Relaxed structures from a DFT study of Pb on Ta's site in LiTaO3 (R3c)

They can include metastable forms and reference structures, such as a clean host or a free molecule. Learned potentials proposed many of the starting structures, and made any amorphous part.

A periodic cell (Li38O114PbTa37, charge +3), relaxed in r2SCAN with forces of up to 0.14 eV/Å left:
190
Lattice="7.706 10.3812 4.6005 12.8434 -1.483 -4.6005 -5.1374 11.8642 -4.6005" pbc="T T T"
O 6.129 10.227 -7.793
O 8.609 11.661 -7.511
Li 7.682 13.353 -6.878
Li 5.124 8.773 -6.785
Li 10.528 8.873 -6.676
Ta 10.307 5.941 -6.163
Ta 2.615 10.336 -6.21
Ta 10.24 14.799 -6.193
Pb 7.733 10.492 -5.959
O 9.643 7.505 -5.271
O 6.688 8.871 -5.275
O 9.632 10.182 -5.253
O 1.949 11.901 -5.253
O 12.179 3.049 -5.231
O 9.273 4.637 -5.221
O 6.789 5.71 -5.228
O 11.934 5.741 -5.212
O 4.486 7.446 -5.227
O 11.924 9.041 -5.214
O 1.592 9.067 -5.218
O -0.919 10.176 -5.221
O 4.268 10.162 -5.249
O 12.21 11.916 -5.236
O 6.845 12.141 -5.189
O 4.133 13.519 -5.242
O 9.255 13.489 -5.215
O 11.912 14.601 -5.233
O 6.788 14.711 -5.189
O 9.639 16.351 -5.227
O 11.831 17.963 -5.245
O 14.409 19.14 -5.065
Li 10.273 3.073 -4.553
Li 2.585 7.413 -4.556
Li 7.741 7.37 -4.585
Li 12.863 7.404 -4.567
Li -0.012 11.861 -4.586
Li 5.064 11.883 -4.551
Li 10.324 11.892 -4.562
Li 7.721 16.341 -4.552
Li 12.686 16.285 -4.611
Ta 10.216 0.151 -4.062
Ta 15.322 17.455 -4.057
Ta 2.546 13.285 -3.951
O 14.89 20.051 -4.002
Ta 7.706 4.442 -3.865
Ta 12.853 4.457 -3.87
Ta 0.024 8.903 -3.877
Ta 5.159 8.896 -3.87
Ta -2.599 13.333 -3.883
Ta 12.839 13.383 -3.914
Ta 10.271 17.784 -3.89
Ta 10.303 8.903 -3.846
Ta 7.698 13.375 -3.846
O 11.313 16.473 -2.952
O 8.725 -0.256 -2.937
O 5.791 1.533 -2.908
O 10.938 1.501 -2.929
O 3.579 3.13 -2.915
O 8.727 3.125 -2.94
O 13.838 3.113 -2.921
O 6.067 4.247 -2.907
O 11.196 4.231 -2.934
O 3.216 5.978 -2.911
O 8.362 5.989 -2.924
O 13.495 5.977 -2.912
O 11.3 7.545 -2.929
O 1.013 7.58 -2.917
O 6.14 7.568 -2.904
O -1.639 8.695 -2.93
O 3.509 8.684 -2.924
O 8.635 8.713 -2.942
O 13.764 8.706 -2.929
O 0.66 10.445 -2.939
O 5.809 10.431 -2.934
O 10.947 10.411 -2.871
O 16.065 10.432 -2.929
O -1.557 12.01 -2.934
O 3.595 12.015 -2.949
O 8.71 12.016 -2.941
O 13.832 12.012 -2.937
O 0.932 13.144 -2.946
O 11.208 13.134 -2.928
O 16.32 13.154 -2.933
O 3.27 14.826 -2.934
O -1.94 14.868 -2.925
O 8.367 14.916 -2.91
O 13.508 14.877 -2.938
O 1.014 16.461 -2.947
O 6.146 16.487 -2.913
O 16.396 16.451 -2.918
O 3.481 17.571 -2.926
O 8.631 17.606 -2.924
O 13.812 17.607 -2.912
O 10.935 19.309 -2.925
O 6.076 13.19 -2.838
Li 7.736 1.479 -2.298
Li 5.137 5.93 -2.262
Li 10.289 5.92 -2.275
Li 15.343 5.866 -2.258
Li 0.009 5.96 -2.287
Li 2.586 10.362 -2.32
Li 7.711 10.385 -2.263
Li -0.032 14.827 -2.304
Li 5.21 14.834 -2.253
Li 10.282 14.843 -2.279
Li 7.709 19.28 -2.269
Li 12.821 10.373 -2.241
Li 15.419 14.806 -2.189
Ta 17.753 7.458 -1.739
Ta 2.622 16.162 -1.711
Ta 0.011 3.047 -1.603
Ta 5.134 2.963 -1.566
Ta 10.305 2.966 -1.566
Ta 2.573 7.416 -1.574
Ta 7.719 7.404 -1.599
Ta 12.847 7.424 -1.578
Ta -0.019 11.884 -1.605
Ta 5.125 11.892 -1.59
Ta 10.294 11.884 -1.582
Ta 15.328 11.887 -1.647
Ta 7.726 16.331 -1.573
Ta 12.856 16.309 -1.571
Ta 5.163 20.758 -1.585
O 1.953 0.08 -0.664
O 17.304 8.979 -0.694
O 19.517 10.576 -0.684
O 1.8 17.751 -0.667
O 4.131 1.658 -0.607
O 1.621 2.768 -0.596
O 6.794 2.764 -0.614
O 4.509 4.513 -0.613
O 9.622 4.507 -0.634
O 1.569 6.095 -0.615
O 6.713 6.131 -0.592
O 11.835 6.11 -0.607
O 4.217 7.219 -0.602
O 9.344 7.23 -0.595
O 14.499 7.204 -0.629
O 7.07 8.948 -0.629
O 1.928 8.971 -0.648
O 12.216 8.953 -0.616
O 4.144 10.55 -0.615
O 9.278 10.548 -0.615
O 14.419 10.555 -0.62
O 1.673 11.71 -0.645
O 6.776 11.669 -0.604
O 11.924 11.666 -0.605
O 17.042 11.736 -0.634
O 4.482 13.404 -0.613
O 9.629 13.396 -0.617
O 14.766 13.402 -0.63
O 1.569 14.974 -0.645
O 6.684 15.03 -0.625
O 11.848 14.982 -0.625
O 4.195 16.146 -0.623
O 9.367 16.114 -0.613
O 7.08 17.872 -0.628
O 4.063 19.559 -0.468
Li 5.141 8.908 -0.157
Li 7.694 4.463 -0.077
Li 2.578 4.444 0.036
Li 10.3 8.904 0.019
Li 15.392 8.896 0.045
Li 2.587 13.386 0.012
Li 7.684 13.396 -0.002
Li 12.848 13.345 0.057
Li 5.211 17.814 0.052
Ta 2.498 10.468 0.637
Ta 5.121 5.93 0.731
Ta 10.285 5.907 0.707
Ta 7.717 10.395 0.656
Ta 12.859 10.387 0.729
Ta 10.302 14.836 0.71
Ta 5.129 14.862 0.716
O 3.483 9.035 1.634
O 3.489 5.717 1.687
O 10.869 7.449 1.722
O 5.789 7.467 1.736
O 8.673 9.091 1.735
O 13.886 9.068 1.667
O 6.092 10.15 1.718
O 11.205 10.148 1.683
O 6.147 13.537 1.651
O 8.629 14.624 1.664
O 5.777 16.39 1.673
Li 7.719 7.4 1.82
O 8.324 11.859 1.757
Li 5.165 11.889 2.159
Li 10.293 11.864 2.331
Li 7.785 10.555 3.485

A periodic cell (Li38O114PbTa37, charge +3), relaxed in r2SCAN with forces of up to 0.12 eV/Å left:
190
Lattice="7.706 10.3812 4.6005 12.8434 -1.483 -4.6005 -5.1374 11.8642 -4.6005" pbc="T T T"
O 8.594 8.946 -7.68
O 6.098 10.538 -7.596
O 8.59 11.813 -7.568
Li 4.967 9.097 -7.085
O 6.258 7.647 -6.965
Li 7.694 13.471 -7.05
Li 10.376 8.906 -6.816
Pb 7.751 10.318 -6.281
Ta 2.49 10.387 -6.207
Ta 10.22 14.786 -6.174
Ta 10.257 5.962 -6.141
O 6.63 8.396 -5.73
O 4.233 10.085 -5.333
O 12.192 3.025 -5.197
O 9.27 4.628 -5.192
O 6.758 5.675 -5.189
O 11.921 5.741 -5.201
O 4.321 7.338 -5.15
O 9.634 7.484 -5.201
O 1.547 9.055 -5.217
O 11.871 9.054 -5.208
O -0.93 10.189 -5.209
O 9.468 10.216 -5.151
O 1.945 11.896 -5.182
O 12.204 11.922 -5.175
O 9.171 13.433 -5.241
O 4.086 13.515 -5.225
O 6.757 14.447 -5.212
O 11.878 14.59 -5.212
O 9.61 16.306 -5.172
O 11.827 17.954 -5.237
Li 12.74 16.258 -4.765
Li 4.794 11.828 -4.66
Li 10.277 2.985 -4.565
Li 2.413 7.354 -4.557
Li 12.855 7.424 -4.552
O 6.654 11.392 -4.64
Li 7.675 16.319 -4.565
Li 7.778 7.262 -4.503
Li 0.002 11.883 -4.532
Li 10.263 11.881 -4.528
Ta 4.987 8.73 -4.059
Ta 15.612 17.833 -3.993
Ta 10.232 0.041 -3.899
Ta 7.694 4.425 -3.855
Ta 12.82 4.483 -3.868
Ta -0.001 8.941 -3.85
Ta 10.288 8.936 -3.855
Ta -2.569 13.352 -3.873
Ta 2.552 13.394 -3.852
Ta 12.82 13.351 -3.884
Ta 10.251 17.798 -3.906
Ta 7.713 13.385 -3.781
O 6.261 10.432 -3.574
O 6.167 7.683 -2.98
O 3.655 12.001 -2.974
O 10.853 19.352 -2.967
O 8.609 -0.195 -2.913
O 5.783 1.535 -2.895
O 10.919 1.525 -2.909
O 3.564 3.141 -2.887
O 8.715 3.109 -2.903
O 13.856 3.152 -2.927
O 6.053 4.239 -2.888
O 11.205 4.238 -2.873
O 3.206 5.999 -2.918
O 8.322 5.985 -2.918
O 13.5 5.988 -2.916
O 1.029 7.606 -2.925
O 11.305 7.574 -2.916
O -1.637 8.695 -2.9
O 8.659 8.683 -2.901
O 13.797 8.701 -2.912
O 3.546 8.761 -2.897
O 10.954 10.444 -2.871
O 0.653 10.459 -2.908
O 16.063 10.45 -2.923
O 8.737 12.036 -2.895
O -1.563 12.051 -2.897
O 13.85 12.056 -2.912
O 0.929 13.153 -2.89
O 11.2 13.182 -2.884
O 16.329 13.184 -2.886
O -1.925 14.888 -2.916
O 3.213 14.88 -2.866
O 8.367 14.864 -2.884
O 13.505 14.953 -2.938
O 1.014 16.505 -2.896
O 6.167 16.484 -2.923
O 16.412 16.476 -2.902
O 11.403 16.553 -2.947
O 3.493 17.599 -2.89
O 8.643 17.559 -2.895
O 6.064 13.198 -2.816
Li 10.266 5.949 -2.257
Li 15.408 5.942 -2.282
Li 12.863 10.382 -2.275
Li -0.009 14.859 -2.266
Li 15.427 14.854 -2.252
Li 7.693 19.26 -2.265
Li 7.701 1.487 -2.235
Li 5.138 5.944 -2.231
Li -0.001 5.971 -2.231
Li 2.594 10.421 -2.25
Li 7.808 10.379 -2.244
Li 5.131 14.927 -2.245
Li 10.266 14.856 -2.227
Ta -0.014 2.979 -1.561
Ta 10.248 2.959 -1.568
Ta 2.557 7.409 -1.554
Ta 7.693 7.428 -1.572
Ta 12.824 7.424 -1.582
Ta 17.967 7.422 -1.585
Ta 15.413 11.884 -1.585
Ta 12.821 16.189 -1.556
Ta 5.192 20.847 -1.64
Ta 5.123 2.979 -1.549
Ta 0.005 11.874 -1.55
Ta 10.285 11.879 -1.549
Ta 5.069 12.015 -1.513
Ta 2.556 16.349 -1.54
Ta 7.683 16.345 -1.541
O 4.161 10.549 -0.679
O 6.752 11.632 -0.673
O 4.174 19.403 -0.667
O 1.924 0.062 -0.638
O 4.132 1.645 -0.606
O 1.648 2.768 -0.639
O 6.777 2.761 -0.573
O 4.484 4.5 -0.589
O 9.646 4.481 -0.584
O 1.563 6.106 -0.609
O 6.673 6.114 -0.633
O 11.835 6.1 -0.61
O 4.211 7.212 -0.615
O 9.335 7.2 -0.609
O 14.492 7.179 -0.632
O 17.323 8.947 -0.62
O 1.935 8.964 -0.627
O 7.049 8.969 -0.637
O 12.211 8.96 -0.614
O 14.415 10.545 -0.611
O 9.274 10.552 -0.612
O 19.518 10.558 -0.644
O 1.666 11.683 -0.617
O 11.938 11.685 -0.591
O 17.06 11.685 -0.623
O 9.627 13.397 -0.577
O 14.759 13.386 -0.593
O 11.838 14.942 -0.602
O 1.552 15.023 -0.598
O 6.668 15.002 -0.615
O 4.213 16.13 -0.597
O 9.349 16.077 -0.623
O 7.061 17.858 -0.595
O 1.611 20.516 -0.551
O 4.409 13.421 -0.548
O 1.874 17.851 -0.526
Li 5.132 8.911 0.015
Li 10.274 8.899 -0.004
Li 15.408 8.865 0.003
Li 7.679 13.344 0.042
Li 5.199 17.781 0.05
Li 2.554 4.451 0.05
Li 7.69 4.487 0.058
Li 12.848 13.334 0.105
Li 2.51 13.379 0.092
Ta 5.111 5.943 0.745
Ta 10.274 5.95 0.733
Ta 2.577 10.396 0.716
Ta 7.695 10.399 0.716
Ta 12.872 10.418 0.694
Ta 10.231 14.827 0.77
Ta 5.145 14.898 0.779
O 3.487 5.719 1.729
O 5.786 7.47 1.688
O 10.926 7.481 1.676
O 3.594 9.072 1.664
O 8.702 9.076 1.686
O 13.815 9.058 1.694
O 6.071 10.178 1.704
O 11.195 10.201 1.674
O 8.321 11.946 1.653
O 6.129 13.533 1.675
O 8.601 14.666 1.705
O 5.804 16.398 1.708
Li 7.702 7.444 2.232
Li 5.149 11.879 2.326
Li 10.248 11.908 2.337
Li 7.658 10.418 4.548

A periodic cell (Li38O114PbTa37, charge -1), relaxed in r2SCAN:
190
Lattice="7.706 10.3812 4.6005 12.8434 -1.483 -4.6005 -5.1374 11.8642 -4.6005" pbc="T T T"
Li 7.703 10.385 -9.151
O 8.448 8.905 -7.597
O 6.06 10.478 -7.601
O 8.613 11.762 -7.599
Li 5.143 8.868 -6.845
Li 10.295 8.911 -6.844
Li 7.681 13.359 -6.841
Ta 10.27 5.939 -6.175
Ta 2.579 10.381 -6.175
Pb 7.707 10.382 -6.17
Ta 10.272 14.822 -6.175
O 12.202 3.012 -5.22
O 9.269 4.61 -5.218
O 6.774 5.718 -5.218
O 11.92 5.723 -5.22
O 4.447 7.435 -5.204
O 9.633 7.461 -5.208
O 6.636 8.881 -5.184
O 11.89 9.032 -5.203
O 1.565 9.064 -5.218
O -0.924 10.175 -5.219
O 4.213 10.176 -5.206
O 9.541 10.206 -5.181
O 1.927 11.916 -5.22
O 12.212 11.907 -5.218
O 6.942 12.06 -5.184
O 4.135 13.521 -5.216
O 9.274 13.51 -5.207
O 11.925 14.621 -5.22
O 6.785 14.679 -5.204
O 9.636 16.361 -5.22
O 11.843 17.96 -5.218
Li 10.277 2.968 -4.561
Li 0.002 11.862 -4.56
Li 12.842 16.312 -4.56
Li 2.555 7.418 -4.55
Li 7.705 7.39 -4.548
Li 12.849 7.401 -4.55
Li 5.118 11.881 -4.542
Li 10.296 11.878 -4.545
Li 7.717 16.324 -4.55
Ta 10.265 0.002 -3.879
Ta 7.706 4.447 -3.876
Ta 12.85 4.45 -3.881
Ta -0.003 8.891 -3.881
Ta 5.161 8.89 -3.877
Ta 10.27 8.923 -3.877
Ta 2.566 13.348 -3.876
Ta 7.686 13.331 -3.876
Ta 12.845 13.348 -3.876
Ta -2.563 13.354 -3.879
Ta 10.269 17.802 -3.881
Ta 15.415 17.788 -3.878
O 8.61 -0.196 -2.924
O 5.791 1.534 -2.918
O 10.91 1.533 -2.92
O 3.575 3.125 -2.921
O 8.706 3.131 -2.916
O 13.848 3.126 -2.916
O 6.057 4.247 -2.919
O 11.196 4.245 -2.926
O 3.21 5.969 -2.91
O 8.347 5.985 -2.921
O 13.497 5.978 -2.921
O 0.996 7.569 -2.919
O 6.115 7.559 -2.868
O 11.298 7.568 -2.917
O -1.649 8.691 -2.918
O 3.473 8.679 -2.919
O 8.628 8.693 -2.914
O 13.776 8.696 -2.91
O 0.646 10.429 -2.926
O 5.783 10.428 -2.914
O 10.947 10.416 -2.868
O 16.056 10.434 -2.923
O -1.561 12.032 -2.918
O 3.577 12.026 -2.92
O 8.708 12.025 -2.913
O 13.843 12.022 -2.918
O 0.926 13.141 -2.918
O 11.194 13.136 -2.921
O 16.326 13.148 -2.918
O 6.056 13.172 -2.869
O -1.906 14.889 -2.925
O 3.217 14.878 -2.92
O 8.348 14.901 -2.919
O 13.485 14.874 -2.919
O 1 16.465 -2.917
O 6.132 16.482 -2.908
O 11.276 16.473 -2.925
O 16.414 16.453 -2.923
O 3.486 17.589 -2.922
O 8.625 17.6 -2.92
O 13.767 17.582 -2.92
O 10.919 19.33 -2.918
Li 7.71 1.489 -2.258
Li -0.001 5.93 -2.259
Li 10.276 5.938 -2.269
Li 15.413 5.932 -2.259
Li 2.573 10.376 -2.269
Li 7.706 10.38 -2.254
Li 0.003 14.823 -2.258
Li 10.268 14.827 -2.268
Li 15.404 14.83 -2.258
Li 7.705 19.281 -2.259
Li 5.13 5.922 -2.246
Li 12.855 10.379 -2.245
Li 5.132 14.841 -2.246
Ta 0.008 2.965 -1.574
Ta 5.14 2.967 -1.578
Ta 10.286 2.975 -1.569
Ta 2.578 7.426 -1.585
Ta 7.7 7.412 -1.572
Ta 12.83 7.416 -1.584
Ta 17.978 7.422 -1.573
Ta 0.003 11.85 -1.568
Ta 5.139 11.871 -1.571
Ta 10.281 11.859 -1.572
Ta 15.41 11.865 -1.578
Ta 2.569 16.311 -1.577
Ta 7.711 16.3 -1.584
Ta 12.83 16.318 -1.568
Ta 5.133 20.756 -1.573
O 1.934 0.051 -0.63
O 4.146 1.641 -0.628
O 1.67 2.773 -0.646
O 6.788 2.764 -0.617
O 4.497 4.501 -0.621
O 9.622 4.509 -0.625
O 1.563 6.096 -0.621
O 6.713 6.087 -0.601
O 11.842 6.089 -0.615
O 4.215 7.204 -0.612
O 9.355 7.213 -0.617
O 14.491 7.205 -0.622
O 1.922 8.948 -0.617
O 7.064 8.947 -0.615
O 12.206 8.948 -0.612
O 17.315 8.959 -0.646
O 4.139 10.539 -0.616
O 9.272 10.542 -0.613
O 14.406 10.542 -0.62
O 19.539 10.549 -0.629
O 1.662 11.661 -0.625
O 6.786 11.658 -0.614
O 11.923 11.669 -0.602
O 17.057 11.669 -0.629
O 4.485 13.391 -0.603
O 9.628 13.394 -0.618
O 14.764 13.396 -0.618
O 1.569 14.987 -0.616
O 6.701 14.995 -0.611
O 11.837 14.976 -0.624
O 4.218 16.104 -0.621
O 9.357 16.11 -0.617
O 1.917 17.837 -0.63
O 7.067 17.847 -0.622
O 4.136 19.414 -0.644
O 1.646 20.546 -0.629
Li 7.709 4.447 0.043
Li 2.573 4.457 0.036
Li 5.138 8.895 0.04
Li 10.278 8.899 0.04
Li 15.404 8.897 0.036
Li 2.567 13.346 0.043
Li 7.704 13.349 0.039
Li 12.845 13.349 0.043
Li 5.143 17.788 0.036
Ta 5.137 5.931 0.731
Ta 10.273 5.935 0.723
Ta 2.571 10.381 0.722
Ta 7.706 10.381 0.727
Ta 12.844 10.381 0.732
Ta 5.136 14.831 0.731
Ta 10.272 14.827 0.722
O 3.49 5.729 1.686
O 5.781 7.465 1.679
O 10.923 7.469 1.672
O 3.574 9.053 1.674
O 8.706 9.057 1.683
O 13.844 9.058 1.687
O 6.058 10.179 1.681
O 11.195 10.175 1.68
O 8.354 11.912 1.68
O 6.141 13.508 1.68
O 8.62 14.625 1.673
O 5.784 16.361 1.685
Li 7.702 7.411 2.339
Li 5.136 11.868 2.338
Li 10.279 11.863 2.338

A periodic cell (Li38O114PbTa37, charge +1), relaxed in r2SCAN:
190
Lattice="7.706 10.3812 4.6005 12.8434 -1.483 -4.6005 -5.1374 11.8642 -4.6005" pbc="T T T"
Li 7.67 10.377 -9.169
O 8.47 8.891 -7.62
O 6.077 10.502 -7.569
O 8.58 11.77 -7.525
Li 5.126 8.88 -7.01
Li 7.706 13.464 -7.027
Li 10.307 8.901 -6.847
Ta 10.262 5.964 -6.16
Pb 7.711 10.308 -6.173
Ta 2.528 10.37 -6.207
Ta 10.243 14.798 -6.172
O 6.64 8.764 -5.284
O 4.193 10.124 -5.258
O 4.078 13.518 -5.263
O 12.204 3.023 -5.216
O 9.271 4.629 -5.206
O 6.771 5.714 -5.219
O 11.919 5.74 -5.21
O 4.401 7.39 -5.207
O 9.634 7.491 -5.213
O 11.887 9.043 -5.201
O 1.54 9.051 -5.233
O -0.935 10.187 -5.212
O 9.517 10.233 -5.158
O 1.933 11.895 -5.205
O 12.199 11.908 -5.211
O 9.175 13.458 -5.234
O 6.761 14.453 -5.223
O 11.892 14.604 -5.206
O 9.604 16.326 -5.203
O 11.825 17.957 -5.237
Li 4.773 11.846 -4.655
Li 10.28 2.98 -4.577
Li 2.501 7.405 -4.555
Li 12.865 7.417 -4.553
Li -0.013 11.874 -4.563
Li 7.678 16.305 -4.577
Li 12.828 16.313 -4.602
Li 7.752 7.367 -4.543
O 6.625 11.501 -4.5
Li 10.272 11.891 -4.528
Ta 5.113 8.753 -4.064
Ta 10.247 0.001 -3.897
Ta 7.694 4.447 -3.878
Ta 12.855 4.482 -3.897
Ta -0.005 8.927 -3.864
Ta 10.287 8.937 -3.859
Ta -2.589 13.339 -3.86
Ta 12.832 13.316 -3.895
Ta 2.536 13.382 -3.884
Ta 10.259 17.787 -3.893
Ta 15.416 17.778 -3.892
Ta 7.713 13.409 -3.77
O 6.135 10.651 -3.37
O 3.648 12.037 -2.983
O 8.607 -0.202 -2.925
O 5.783 1.53 -2.896
O 10.925 1.504 -2.916
O 3.571 3.136 -2.909
O 8.718 3.123 -2.929
O 13.867 3.15 -2.939
O 6.056 4.243 -2.911
O 11.223 4.224 -2.9
O 3.223 6 -2.927
O 8.328 5.99 -2.922
O 13.504 5.994 -2.928
O 1.02 7.601 -2.933
O 6.118 7.634 -2.872
O 11.306 7.573 -2.921
O -1.645 8.704 -2.906
O 3.543 8.733 -2.908
O 8.646 8.691 -2.91
O 13.804 8.701 -2.92
O 10.958 10.431 -2.86
O 16.073 10.445 -2.933
O 0.657 10.453 -2.924
O -1.567 12.033 -2.91
O 13.852 12.02 -2.922
O 8.736 12.052 -2.891
O 0.92 13.149 -2.913
O 11.201 13.149 -2.911
O 16.338 13.165 -2.902
O -1.932 14.871 -2.904
O 3.225 14.874 -2.916
O 8.387 14.898 -2.891
O 13.504 14.864 -2.926
O 16.423 16.45 -2.927
O 1.006 16.466 -2.92
O 6.169 16.482 -2.931
O 11.282 16.464 -2.935
O 3.501 17.574 -2.927
O 8.627 17.596 -2.901
O 13.758 17.57 -2.939
O 10.903 19.32 -2.94
O 6.084 13.31 -2.765
Li 7.714 1.483 -2.265
Li 10.279 5.938 -2.275
Li 15.418 5.934 -2.275
Li 0.023 5.958 -2.253
Li 2.627 10.403 -2.279
Li -0.012 14.835 -2.264
Li 15.43 14.825 -2.259
Li 7.687 19.287 -2.264
Li 5.139 5.939 -2.237
Li 7.819 10.39 -2.228
Li 12.87 10.376 -2.247
Li 10.294 14.839 -2.231
Li 5.129 14.942 -2.235
Ta -0.001 2.972 -1.573
Ta 5.113 2.969 -1.569
Ta 10.258 2.958 -1.6
Ta 2.595 7.448 -1.592
Ta 7.698 7.424 -1.57
Ta 12.836 7.425 -1.587
Ta 17.978 7.412 -1.589
Ta 0.009 11.85 -1.565
Ta 10.298 11.876 -1.551
Ta 15.411 11.862 -1.577
Ta 5.116 12.006 -1.558
Ta 12.86 16.241 -1.637
Ta 2.564 16.311 -1.578
Ta 5.122 20.767 -1.573
Ta 7.69 16.362 -1.543
O 4.174 10.563 -0.702
O 6.771 11.651 -0.66
O 4.124 19.412 -0.664
O 1.914 0.054 -0.616
O 4.121 1.654 -0.605
O 1.644 2.761 -0.618
O 6.774 2.771 -0.601
O 4.487 4.504 -0.612
O 9.664 4.481 -0.617
O 1.57 6.124 -0.632
O 6.704 6.1 -0.609
O 11.846 6.097 -0.623
O 4.217 7.207 -0.606
O 9.354 7.204 -0.616
O 14.492 7.19 -0.629
O 17.324 8.947 -0.636
O 1.939 8.974 -0.635
O 7.061 8.974 -0.638
O 12.211 8.96 -0.622
O 14.413 10.547 -0.615
O 19.533 10.549 -0.636
O 9.277 10.554 -0.618
O 1.672 11.685 -0.633
O 11.944 11.687 -0.59
O 17.061 11.672 -0.623
O 4.443 13.407 -0.566
O 9.635 13.409 -0.604
O 14.769 13.397 -0.617
O 1.56 14.989 -0.62
O 6.693 15.021 -0.603
O 11.839 14.978 -0.634
O 4.22 16.106 -0.618
O 9.344 16.115 -0.608
O 1.914 17.834 -0.637
O 7.035 17.869 -0.605
O 1.635 20.544 -0.626
Li 2.559 4.462 0.037
Li 7.716 4.467 0.038
Li 5.14 8.911 0.004
Li 10.277 8.904 0.035
Li 15.4 8.883 0.012
Li 7.703 13.361 0.04
Li 5.124 17.811 0.044
Li 2.542 13.365 0.077
Li 12.853 13.358 0.058
Ta 5.128 5.93 0.738
Ta 10.283 5.95 0.721
Ta 2.587 10.395 0.702
Ta 7.698 10.393 0.721
Ta 12.834 10.395 0.729
Ta 10.271 14.842 0.733
Ta 5.15 14.886 0.768
O 3.591 9.066 1.644
O 3.494 5.708 1.714
O 5.787 7.462 1.681
O 10.922 7.477 1.672
O 13.832 9.048 1.676
O 8.704 9.071 1.673
O 6.059 10.185 1.678
O 11.191 10.182 1.684
O 8.342 11.932 1.663
O 6.14 13.523 1.673
O 8.632 14.641 1.689
O 5.808 16.388 1.704
Li 7.712 7.41 2.322
Li 5.145 11.873 2.33
Li 10.264 11.872 2.343
